{"formula": "Ti2Se3", "sg": "No. 167", "case": "ε_biax = +0.5% in the (0001) plane", "xc": "r2SCAN", "density of states within about 0.2 eV of the Fermi level [states/eV per atom]": 0.559, "energy relative to the unstrained cell [meV/atom]": 0.139, "mean in-plane stress, positive in tension [GPa]": 0.499}
{"formula": "dolomite (MgCaC2O6)", "xc": "HISS", "remark": "without LO-TO splitting", "highest zone-center phonon [cm⁻¹]": 1540, "experiment": "highest zone-centre phonon = 1441 cm⁻¹ (295 K, Raman)"}
{"formula": "SnGaInZnN4", "sg": "No. 6", "xc": "optB88-vdW", "formation energy [eV per atom]": -0.1}
{"formula": "wurtzite-stannite Cu2MgSiS4", "xc": "r²SCAN+D4", "mean electronic relative permittivity": 6.020, "long-wavelength refractive index (mean over directions)": 2.454}
{"formula": "BAl3P2As2", "sg": "No. 25", "xc": "r2SCAN", "electron effective mass [electron masses]": 0.35}
{"formula": "InAgCu", "sg": "No. 9", "xc": "WC", "remark": "doubtful: the cell and its end members may not have kept one structure", "energy of mixing from Ag2In and Cu2In in the C2/c structure [meV/atom]": 17.12}
{"formula": "Zn2Ag3Ca", "sg": "No. 65", "xc": "PET-OMAD-S (machine-learned potential)", "volume [Å³ per atom]": 18}
{"formula": "zirconium monosilicide", "sg": "No. 221", "xc": "WC", "remark": "doubtful: it includes the strain energy of another functional's geometry", "energy relative to the Cmcm structure [meV/atom]": 596.6}
{"formula": "Zn3Be2S5", "sg": "No. 160", "xc": "TM", "remark": "doubtful: it includes the strain energy of another functional's geometry", "formation energy [eV per atom]": -0.9}
{"formula": "gallium(III) antimonide", "case": "at a pressure of 3 GPa", "xc": "HSE06", "calculated band gap [eV]": 1.1, "experiment": "GaSb (zincblende, F-43m) at ambient pressure: band gap = 0.75 eV (300 K, direct)"}
{"formula": "CH5NO2", "sg": "Pc", "case": "at 4 GPa", "xc": "HSE06+D3(BJ)", "remark": "without LO-TO splitting", "highest zone-center phonon [cm⁻¹]": 3340}
{"formula": "NiCo3", "sg": "No. 221", "xc": "revTPSS", "magnetic moment [μB per atom]": 1.4}
{"formula": "NbBiPb2O6", "sg": "No. 123", "xc": "HSE06", "formation energy [eV per atom]": -1.4}
{"formula": "CrCaBr5Cl", "sg": "No. 1", "xc": "r²SCANh", "magnetic moment [μB per atom]": 0.2}
{"formula": "CdSnO3", "sg": "P21/m", "xc": "HSE12", "calculated smallest direct gap [eV]": 2.914, "experiment": "CdSnO3 (Pnma): band gap = 3.0 eV (powder)"}
{"formula": "Mg2CaP2O8", "sg": "No. 148", "xc": "LDA", "mean electronic relative permittivity": 2.968, "long-wavelength refractive index (mean over directions)": 1.723, "birefringence (extraordinary less ordinary index)": -0.004}
{"formula": "HgMnSeTe", "sg": "P3m1", "xc": "HSE06", "remark": "not the ground state", "magnetic moment [μB per atom]": 1.2}
{"formula": "LiNiYSi2", "sg": "No. 119", "xc": "mBEEF", "volume [Å³ per atom]": 15}
{"formula": "In4Sb3As", "sg": "No. 221", "xc": "SCAN+rVV10", "density of states within about 0.4 eV of the Fermi level [states/eV per atom]": 0.540}
{"formula": "BaMgSO", "sg": "Cmcm", "xc": "r2SCAN", "hole mass (harmonic mean over directions) [m_e]": 0.841, "shear modulus (Hill average) [GPa]": 37.10, "Young's modulus (Hill average) [GPa]": 92.18, "highest zone-centre vibration of the computed cell [cm⁻¹]": 670.9, "Poisson's ratio (Hill average)": 0.242, "longitudinal speed of sound in a polycrystal [km/s]": 5.064}
{"formula": "MgHgZnCdTe4", "sg": "Cm", "xc": "r²SCAN+D4+SOC", "volume [Å³ per atom]": 33}
{"formula": "SnGeSe4", "sg": "C2/m", "case": "-0.75% biaxial strain in the (100) plane", "xc": "rVV10", "energy relative to the unstrained cell [meV/atom]": 0.885, "mean in-plane stress, positive in tension [GPa]": -0.700}
{"formula": "Ga3Ba2Si", "sg": "No. 38", "xc": "PBEsol", "volume [Å³ per atom]": 27}
{"formula": "Li4PdY", "sg": "No. 216", "xc": "PBEsol", "formation energy [eV per atom]": -0.1}
{"formula": "Hg2Mg5S6Se", "sg": "No. 44", "xc": "PBEsol", "hole mass (harmonic mean over directions) [m_e]": 0.532}
{"formula": "dimagnesium silicide", "sg": "No. 189", "xc": "PBEsol", "density of states within about 0.2 eV of the Fermi level [states/eV per atom]": 0.244, "shear modulus (Hill average) [GPa]": 36.81, "Young's modulus (Hill average) [GPa]": 91.79, "elastic constant C11 [GPa]": 117.1, "elastic constant C12 [GPa]": 29.83, "elastic constant C13 [GPa]": 36.91, "experiment": "Mg2Si (Fm-3m): shear modulus = 47.6 GPa (single crystal, isotropic average of measured single-crystal elastic constants); Mg2Si (antifluorite, Fm-3m): Young's modulus = 120 GPa"}
{"formula": "cobalt distannide", "sg": "No. 225", "xc": "PBEsol", "volume [Å³ per atom]": 19, "experiment": "CoSn2 (I4/mcm): volume = 18.42 Å³/atom (diffraction)"}
{"formula": "AuCaBi", "sg": "F-43m", "xc": "vdW-DF-cx", "density of states within about 0.4 eV of the Fermi level [states/eV per atom]": 0.131}
{"formula": "Ag3TeF", "sg": "No. 146", "xc": "AK13", "hole mass (harmonic mean over directions) [m_e]": 0.642}
{"formula": "Sr2SeS2", "sg": "No. 12", "xc": "rMGGAC", "electron effective mass [electron masses]": 0.42}
{"formula": "Zn2MnBa2As2O2", "sg": "No. 139", "case": "(001) biaxial strain, ε∥ = +1%, ε⊥ = 0", "xc": "AM05", "calculated band gap [eV]": 0.0}
{"formula": "MgSrS2", "sg": "No. 123", "xc": "DSH", "calculated band gap [eV]": 3.1}